Compound	Space group	System	Theory	Remark	Result	experiment
TiZrS4	P-3m1	-	PBE+D3(BJ)	-	density 3.713 g/cm³; mean distance to the nearest neighbour 2.488 Å; lattice constant a 3.509 Å; lattice constant c 22.43 Å; mean distance from the Ti site to its 6 nearest neighbours 2.443 Å	-
trigonal Ag₅InAsO₆	#149	-	SevenNet-0 (machine-learned potential)	-	shear modulus (Hill average) 29.19 GPa; Young's modulus (Hill average) 80.69 GPa; elastic constant C11 162.9 GPa; elastic constant C12 91.91 GPa; elastic constant C13 80.97 GPa; elastic constant C33 196.6 GPa	-
α-titanium	-	-2.4% biaxial strain parallel to (0001)	DFT-LDA	-	volume 16 Å³ per atom	unstrained Ti (P63/mmc): volume 17.66 Å³/atom (diffraction)
tetragonal CrMoO₆	#123	under an applied pressure of 2.5 GPa	PET-OMAD-S (machine-learned potential)	-	volume 12 Å³ per atom	-
tetragonal Cu₃Pd₃Sb₂	#119	-	MACE-MPA-0 (machine-learned potential)	-	bulk modulus 114 GPa	-
monoclinic Ag₃Cu₂Cl₅	#12	-1% biaxial strain parallel to (010)	DFT (PBEsol)	-	lattice constant a 13.03 Å; lattice constant b 4.133 Å; lattice constant c 8.779 Å; density 4.998 g/cm³; mean distance to the nearest neighbour 2.391 Å; shortest distance from Cl to its first shell of neighbours 2.276 Å	-
rhombohedral LaIr₃	#166	uniaxial [11̄00] strain of +1%	vdW-DF-cx	doubtful: the cells may differ in a second way, such as a distortion that only some of them made, so their differences needn't come from the stated change	density of states within about 0.4 eV of the Fermi level 0.889 states/eV per atom	-
orthorhombic WMo₂VTe₈	#25	-	r²SCAN+rVV10	doubtful	density of states within about 0.4 eV of the Fermi level 0.292 states/eV per atom	-
orthorhombic WTa₃O₈	#47	-	DFT (PBE)	-	longest distance from Ta to its first shell of neighbours 2.082 Å	-
H4MgCdO4	-	sheet, +4% biaxial strain in its plane	DFT (PBEsol)	-	electron effective mass 0.50 electron masses	-
orthorhombic CsCrW₂O₈	#49	-	PBE+U	-	largest spin moment on one atom 2.930 μB	-
orthorhombic TiTa₂MoAl₈	#44	-	PET-OMAD-S (machine-learned potential)	without LO-TO splitting	highest zone-center phonon 366 cm⁻¹	-
Ba2ZrPbO6	P4/mmm	-	LAK	-	electron effective mass 0.31 electron masses	-
triclinic Bi₃PO₇	#2	-	SevenNet-0+D3(BJ) (machine-learned potential)	-	formation energy -1.5 eV per atom	-
orthorhombic titanium orthosilicate (TiSiO₄)	#69	-	DFT (PBEsol)	-	hole mass (harmonic mean over directions) 1.488 m_e	-
rhombohedral GaAlNP	#160	-	DFT-LDA	-	volume 15 Å³ per atom	-